Th2SnGeTe2 (P4/nmm) / r²SCAN / volume per atom: 28.8 Å^3/atom
RbKHg2Sb2Te5Se (Pmn21) / r²SCANh / volume per atom: 38.5 Å^3/atom
CsIn3Sb2Te2 (I-4m2) / r²SCAN+rVV10 / volume per atom: 37.3 Å^3/atom
AcTiO3 (Pnma) / r²SCAN / volume per atom: 12.9 Å^3/atom
LaGa3O6 (C2/c) / HSE / volume per atom: 12.3 Å^3/atom
La3MgO (Pm-3m) / r²SCAN+rVV10 / volume per atom: 26.5 Å^3/atom
YTa3O6 (P63/mcm) / r²SCAN / volume per atom: 12.7 Å^3/atom
Fe2Ir3Sn (P-3m1) / r²SCAN / volume per atom: 14.7 Å^3/atom
Li2AuAlSb2 (Pna21) / HSE / volume per atom: 21.1 Å^3/atom
SeO2 (P212121) / r²SCAN+rVV10 / volume per atom: 14.3 Å^3/atom [experiment: SeO2 (P42/mbc): volume 14.58 Å³/atom (139 K, diffraction)]
Dy3Er3Pb2B2 (Amm2) / r²SCAN / volume per atom: 25.1 Å^3/atom
Sc5Tc3B4 (Pmmm) / r²SCAN / volume per atom: 13.7 Å^3/atom
MgNbB4 (P6/mmm) / r²SCAN / volume per atom: 9.4 Å^3/atom
Na5Ca2LaN2 (P3m1) / vdW-DF-cx / volume per atom: 29.1 Å^3/atom
CsGaTe2 (C2/c) / vdW-DF-cx / volume per atom: 38.7 Å^3/atom [experiment: volume 38.40 Å³/atom (diffraction)]
Cu9Cd3SnSb3Se12S (R3) / HSE / volume per atom: 23.5 Å^3/atom
SrAu2O4 (I41/a) / r²SCAN / volume per atom: 14.1 Å^3/atom [experiment: volume 13.88 Å³/atom (diffraction)]
YAgCu4O8 (I-4) / r²SCAN / volume per atom: 10.8 Å^3/atom
GeClF (Pnma) / r²SCAN+D4 / volume per atom: 20.9 Å^3/atom
La2ScAlO6 (R-3) / r²SCAN / volume per atom: 12.1 Å^3/atom
Al2O3 (Pmc21) / r²SCAN / volume per atom: 11.8 Å^3/atom [experiment: Al2O3 (R-3c): volume 8.47 Å³/atom (diffraction)]
LuSe2 (Immm) / vdW-DF-cx / volume per atom: 22.6 Å^3/atom
LuPtH (P63/mmc) / r²SCAN+rVV10 / volume per atom: 15.0 Å^3/atom
Co4Cr2O9 (P-3c1) / r²SCAN / volume per atom: 8.8 Å^3/atom
RuOs2B6 (Pmmn) / r²SCAN / volume per atom: 9.1 Å^3/atom
PaUTi (P-6m2) / GGA-PBEsol / volume per atom: 19.0 Å^3/atom
Ta2Zn3Al14Si (C2/m) / r²SCAN / volume per atom: 15.7 Å^3/atom
C15 CuBe2 / r²SCAN / volume per atom: 8.8 Å^3/atom
ZrTe3 (P21/m) / r²SCAN+rVV10 / volume per atom: 29.5 Å^3/atom [experiment: volume 28.95 Å³/atom (293 K, diffraction)]
CsAlSi7P2 (P21/m) / HSE / volume per atom: 22.1 Å^3/atom
InGa7Se11 (P1) / r²SCAN+rVV10 / volume per atom: 25.5 Å^3/atom
Rb3MoO4 (P21/c) / r²SCAN+U / volume per atom: 20.9 Å^3/atom